1. Cu2GaAlO4 (No. 164), lattice parameters set to Cu2InAlO4 values: DFT-HSE06 theoretical band gap 2.1 eV [experimental value: unstrained CuAl0.5Ga0.5O2 (alloy, R-3m): band gap 2.84 eV (optical absorption)]
2. Na2CoSnO4 (C2/m), +1% biaxial strain in the (001) plane: DFT-r2SCAN theoretical band gap 1.2 eV
3. Co3Pt2Ni3 (No. 99): DFT (LDA) theoretical band gap 0.0 eV
4. M'-yttrium tantalate (No. 13), (100) biaxial strain, ε = +1%: HSE06@PBE theoretical band gap 5.9 eV [experimental value: YTaO4 (P2/c): optical gap 5.1 eV (at an unstated temperature, from absorption and luminescence, on a powder)]
5. Si3GeO8 (No. 5): DFT-HSE06 theoretical band gap 6.6 eV
6. L21 TaCo2Sn: LDA (VWN) theoretical band gap 0.0 eV
7. InGa3P2As2 (Pmm2), -0.5% biaxial strain in the (001) plane: GLLB-SC theoretical band gap 1.3 eV
8. CaCd2P2 (No. 164), pressure: 1.5 GPa: DFT-HSE06 theoretical band gap 1.7 eV [experimental value: CaCd2P2 (P-3m1) at ambient pressure: band gap 1.58 eV (powder, photoluminescence)]
9. Co4NiSi10 (I4/mmm), -2% biaxial strain in the (110) plane: DFT-PBEsol theoretical band gap 0.0 eV
10. CuGaSSe (No. 9), (100) biaxial strain, ε = +1.2%: DFT-PBE theoretical band gap 0.2 eV [experimental value: unstrained CuGaSSe (I-42d): optical gap 1.92 eV (absorption)]
11. gallium(III) nitride, pressure: 16 GPa: HSE06@PBE theoretical band gap 3.8 eV [experimental value: GaN (2H, P63mc) at ambient pressure: band gap 3.4 eV]
12. AgCuCl2 (No. 123): DFT-PBEsol theoretical band gap 0.0 eV
13. CoSO4 (Cmcm), at 4.5 GPa: DFT-HSE06 theoretical band gap 4.7 eV
14. L12 trinickel aluminide, pressure: 8 GPa: DFT-r2SCAN theoretical band gap 0.0 eV [experimental value: Ni3Al (Cu3Au type, Pm-3m) at ambient pressure: band gap 0 eV (a metal, no gap)]
15. Rh3Si2 (No. 164), biaxially strained by +2% in the (0001) plane, cell otherwise fixed: WC theoretical band gap 0.0 eV
16. Ba3SrZr2O8 (No. 38): rSCAN theoretical band gap 3.7 eV